First-principles data

MACE-MPA-0 (machine-learned potential) gives orthorhombic FeSe2 (-1.5% uniaxial strain along [001]) (remark: without LO-TO splitting) an ω_max(Γ) of 242 cm⁻¹.
TPSS gives Cu2FeSb2W (space group No. 99) (+4.5% uniaxial strain along [110]) a calculated band-gap energy of 0.0 eV.
PET-MAD-S 1.6 (machine-learned potential) predicts that 2H-GaP has a G_VRH of 50.30 GPa, a Young's modulus E in the Hill approximation of 124.6 GPa, a c11 of 152.8 GPa, a c12 of 50.72 GPa, a c13 of 32.29 GPa and a c33 of 178.8 GPa. In experiments on GaP (F-43m), the shear modulus is 56 GPa (polycrystal, 298 K) and the Young's modulus is 140 GPa.
rigid-ion Morse (force field) predicts that O2Sn (space group No. 155) has an average volume per atom of 29 Å^3/atom. In the lab, O2Sn (P42/mnm) shows a volume of 11.92 Å³/atom (diffraction).
LDA predicts that SSn (space group No. 62) has a G_VRH of 26.35 GPa, a Young's modulus E in the Hill approximation of 65.54 GPa, a Voigt-Reuss-Hill Poisson ratio ν_VRH of 0.244, a longitudinal sound velocity vl (polycrystalline) of 3.783 km/s and a polycrystalline transverse sound velocity of 2.202 km/s. Experimentally, it has a shear modulus of 23.1 GPa (at room temperature, from the speeds of sound, on a sintered polycrystal), a Young's modulus of 39.6 GPa (ultrasonic pulse echo), a Poisson's ratio of 0.251 (polycrystal, 97% dense, ultrasonic longitudinal and transverse speeds), a longitudinal speed of sound of 3715 m/s (ultrasonic pulse echo) and a transverse speed of sound of 1701 m/s (ultrasonic pulse echo).
GW (G0W0 from PBE) predicts that TiO2 (space group P42/nmc) has a calculated minimum direct band gap of 3.921 eV. In the lab, TiO2 (anatase, I41/amd) shows a smallest direct gap of 3.98 eV (experiment quoted from earlier work).
LDA predicts that Co5NiPd2 (space group No. 156) (+1.5% biaxial strain in the (0001) plane) has a magnetization M of 1.1 μB per atom.
r²SCAN predicts that alpha-Ga2O3 (space group No. 167) (-1% uniaxial strain along [0001]) has a calculated minimum direct band gap of 3.770 eV. As measured, unstrained Ga2O3 (α (corundum), R-3c) has a smallest direct gap of 5.3 eV.
LDA gives Al2AsSb (space group F-43m) (remark: doubtful: it includes the strain energy of another functional's geometry) a ΔE relative to the P-4m2 configuration of 6.780 meV per atom.
vdW-DF-cx gives S3Se5Ti2W2 (space group No. 156) a D(E) averaged from about 0.4 eV below to about 0.4 eV above EF of 0.245 states/eV per atom.
PET-OMat-S (machine-learned potential) predicts that CoMnS2Te2 (space group No. 6) (+3.6% biaxial strain in the (001) plane) has an average volume per atom of 19 Å^3/atom.
LDA predicts that Ge (space group No. 139) has a c44 of 40.45 GPa, a Voigt-Reuss-Hill Poisson ratio ν_VRH of 0.265, a Vickers hardness (empirical model) of 5.637 GPa, a longitudinal sound velocity vl (polycrystalline) of 4.785 km/s, a polycrystalline transverse sound velocity of 2.704 km/s and a θD^el of 312.1 K. In experiments on Ge (Fd-3m), the Poisson's ratio is 0.28, the microindentation hardness is 800 kgf/mm² (single crystal), the longitudinal speed of sound is 5400 m/s and the transverse speed of sound is 3.18 km/s (298 K, quasi-isotropic). In experiments on Ge (phase not stated), the Debye temperature is 374 K (low temperature limit).
PET-OMat-S (machine-learned potential) gives N4TiZr3 (space group No. 221) an average volume per atom of 12 Å^3/atom.
PET-MAD-S 1.6+D3(BJ) (machine-learned potential) predicts that rhombohedral InSe (+1% biaxial strain in the (0001) plane) has a lowest ω_opt(Γ) (< 0 if imaginary) of 36.48 cm⁻¹.
SevenNet-0 (machine-learned potential) predicts that Ge4Si3Zr (space group No. 156) (remark: doubtful: it relaxed to a cell whose proportions differ from the given one's by over 8%) has an average volume per atom of 23 Å^3/atom.
LDA gives AlGaN2 (space group No. 6) a calculated minimum direct band gap of 3.187 eV.
MACE-MPA-0 (machine-learned potential) gives AgInSn2 (space group No. 187) a G_VRH of 7.77 GPa, a Young's modulus E in the Hill approximation of 21.97 GPa, a c11 of 49.12 GPa, a c12 of 41.44 GPa, a c13 of 35.02 GPa and a c33 of 59.32 GPa.
GGA-PBEsol gives Nb2W3 (space group C2/m) a lattice constant a of 13.20 Å, a cell length b of 4.516 Å, a unit-cell edge length c of 2.760 Å, a volumetric mass density of 15.03 g/cm³, a nearest-neighbor distance averaged over all atoms of 2.730 Å and a conventional-cell β of 98.02 deg.
GGA-PBE predicts that Ru2Co2PtAl5 (space group P4mm) (-1.2% uniaxial strain along [001]) has an avg. transverse strain εT of 0.371 %.
GGA-PBEsol gives a sheet of TaS2 (remark: without LO-TO splitting) an ω_max(Γ) of 393 cm⁻¹.
PBE+D3(BJ) predicts that PtSe4V (space group No. 10) (on the lattice of VPtS4) has a magnetization M of 0.2 μB per atom.
GGA-PBE predicts that AlGaPSb (space group No. 25) (on the lattice of GaAlAsSb) has a bulk elastic modulus of 44 GPa.
GGA-PBEsol predicts that Co2Pd (space group No. 140) has an enthalpy of formation of 0.5 eV/atom.
GGA-PBEsol gives B2FeNi (space group No. 11) (+1.5% uniaxial strain along [100], other dimensions held) an energy relative to the unstrained structure of 2.636 meV per atom and a uniaxial stress (tension positive) of 7.178 GPa.
PET-MAD-S 1.6 (machine-learned potential) predicts that AlAsInSb (space group No. 25) (+1.2% biaxial strain in the (001) plane) has an energy relative to the unstrained structure of 1.874 meV per atom and an average in-plane stress (tensile positive) of 0.865 GPa.
LDA predicts that Al2LaO6Sc (space group No. 123) has a calculated band-gap energy of 1.9 eV.
GGA-PBEsol gives PdS (space group P63/mmc) a lowest ω_opt(Γ) (< 0 if imaginary) of 88.94 cm⁻¹.
GGA-PBE gives half-Heusler GePtTi an εs of 25.
PW91 predicts that AsGaIn3Sb3 (space group No. 25) (+1.8% shear strain between [100] and [010]) has an energy relative to the unstrained structure of 0.484 meV per atom and a τ of 0.262 GPa.
r2SCAN+rVV10 predicts that Co2FeNi4Pt (space group No. 115) has a calculated band-gap energy of 0.0 eV.
PET-OMat-S (machine-learned potential) predicts that Pd2AuAg (space group C2/m) has a bulk elastic modulus of 136 GPa.
GGA-PBE predicts that Nb2Ru4CuAl3 (space group Amm2) (+1.6% biaxial strain in the (010) plane) has a calculated band-gap energy of 0.0 eV.